Calculated properties

[MACE-MPA-0 (machine-learned potential)] GeRu4Si3 (R3), +1.5% [0001] uniaxial strain: volume = 13.7 Å³/atom
[PBE] InTiCN (R3m): volume = 11.7 Å³/atom
[PBEsol] CsO12Os4Rb (I-4m2), under biaxial strain of -1% in the (001) plane: volume = 14.2 Å³/atom
[PBE] Ge6PbSi (Amm2), +0.8% [010] uniaxial strain: volume = 25.7 Å³/atom
[SevenNet-0 (machine-learned potential)] HfN2Zr (P4/nmm), under biaxial strain of -1% in the (001) plane: volume = 11.9 Å³/atom
[PET-MAD-S 1.6+D3(BJ) (machine-learned potential)] MgO6Sn5 (P4mm): volume = 17.7 Å³/atom
[rev-vdW-DF2] PtSe2Te2V (P2/m): volume = 23.6 Å³/atom
[r²SCAN] Pd4Y3 (R-3), P = 4 GPa: volume = 19.9 Å³/atom
[PET-MAD-S 1.6 (machine-learned potential)] hexagonal close-packed cadmium: volume = 22.3 Å³/atom; vs experiment: volume 21.59 Å³/atom (diffraction)
[r²SCAN] cubic SrMoO3 (Pm-3m), at 2 GPa: volume = 12.4 Å³/atom
[PET-OMat-S+D3(BJ) (machine-learned potential)] Li2O4PbTi (I-4m2): volume = 12.4 Å³/atom
[PBEsol] MoO9W2 (Cmmm): volume = 15.0 Å³/atom
[rVV10] MnS3Sb (R-3), under biaxial strain of -0.8% in the (0001) plane: volume = 21.0 Å³/atom
[EAM (force field)] dhcp gold: volume = 17.0 Å³/atom; vs experiment: Au (Fm-3m): volume 16.88 Å³/atom (293 K, diffraction)
[PBE] HfOs (Pm-3m): volume = 17.2 Å³/atom; vs experiment: volume 16.99 Å³/atom (diffraction)
[PBEsol+D3(BJ)] BaHg3 (Pm-3m): volume = 27.7 Å³/atom
[SevenNet-0 (machine-learned potential)] maslovite (BiPtTe), under biaxial strain of +1% in the (001) plane: volume = 25.9 Å³/atom
[BLYP] LiNaS6Ta2 (R32): volume = 21.3 Å³/atom
[LDA] AlC2Ta3 MAX phase, -3% [0001] uniaxial strain: volume = 12.7 Å³/atom; vs experiment: unstrained AlC2Ta3 (P63/mmc): volume 13.32 Å³/atom (293 K, diffraction)
[LDA] Cd3Se4Zn (I-42m), -0.8% [110] uniaxial strain: volume = 22.6 Å³/atom
[PBEsol] low cristobalite (silica), under biaxial strain of +0.75% in the (001) plane: volume = 15.2 Å³/atom; vs experiment: unstrained SiO2 (P41212): volume 14.40 Å³/atom (338 K, diffraction)
[PBEsol] AlCu2GaO4 (P312): volume = 10.4 Å³/atom
[PBE] B2 AuMg: volume = 18.1 Å³/atom; vs experiment: volume 17.48 Å³/atom (diffraction)
[PBE] Cu2PdSn (P-6m2): volume = 17.4 Å³/atom